DFT results

Within r²SCAN, HgRhF₆ in No. 148 is found to have a mean atomic volume of 14.0 Å³/atom.
ScWN3 in R3c was studied in r²SCAN, where its mean atomic volume equals 11.6 Å³/atom.
Within r²SCAN, Pr₅As₂O₁₀Cl in No. 12 is found to have a mean atomic volume of 16.4 Å³/atom.
Ag₆PtF₁₂ in No. 148 was studied in r²SCAN, where its mean atomic volume equals 14.9 Å³/atom.
Within r²SCAN, MnTh₂N₃ in No. 71 is found to have a mean atomic volume of 14.4 Å³/atom.
Ba₂La₂Mn₄O₁₁ in No. 65 was studied in r²SCAN+U, where its mean atomic volume equals 12.9 Å³/atom.
Within r²SCAN, AlGeO3 in P-31m is found to have a mean atomic volume of 11.7 Å³/atom.
Within r²SCAN+U, quadruple perovskite ErCu₃Fe₄O₁₂ is found to have a mean atomic volume of 9.9 Å³/atom. Experiment gives it a volume of 9.77 Å³/atom (300 K, diffraction).
Mg₃₀CdZnO₃₂ in No. 123 was studied in r²SCAN, where its mean atomic volume equals 9.4 Å³/atom.
Na2MgGeO4 in Pc was studied in r²SCAN, where its mean atomic volume equals 13.3 Å³/atom.
Within r²SCAN+rVV10, HgGeSe in No. 156 is found to have a mean atomic volume of 27.3 Å³/atom.
W2C in P-31m was studied in r²SCAN, where its mean atomic volume equals 12.5 Å³/atom.
Within r²SCAN, Y₃RuO₇ in No. 38 is found to have a mean atomic volume of 12.8 Å³/atom.
Ca₃P₆O₆N₈ in No. 147 was studied in r²SCAN, where its mean atomic volume equals 11.5 Å³/atom.
Within r²SCAN, Mg₂ZnBN₃ in No. 194 is found to have a mean atomic volume of 12.1 Å³/atom.
LiSCN in No. 62 was studied in r²SCAN+rVV10, where its mean atomic volume equals 14.6 Å³/atom.
Li₂(OH)I in No. 62 was studied in r²SCAN, where its mean atomic volume equals 19.1 Å³/atom. In experiments on it, the volume is 19.12 Å³/atom (diffraction).
Within r²SCAN+U, CoPdF₆ in No. 148 is found to have a mean atomic volume of 12.1 Å³/atom.
PbFCl-type BaClF was studied in r²SCAN, where its mean atomic volume equals 23.4 Å³/atom. In the lab, it shows a volume of 23.25 Å³/atom (diffraction).
TiTa₂O₆ in No. 136 was studied in r²SCAN+U, where its mean atomic volume equals 11.8 Å³/atom.
K2NiF4-type Ba₂PbO₄ was studied in r²SCAN, where its mean atomic volume equals 17.8 Å³/atom. As measured, it has a volume of 17.53 Å³/atom (diffraction).
Within r²SCAN, Ga2(SeO4)3 in R-3 is found to have a mean atomic volume of 13.6 Å³/atom.
Within r²SCAN, Pd₂Sc₂O₇ in No. 227 is found to have a mean atomic volume of 10.7 Å³/atom.
Ba₃GaN₃ in No. 176 was studied in r²SCAN, where its mean atomic volume equals 22.9 Å³/atom.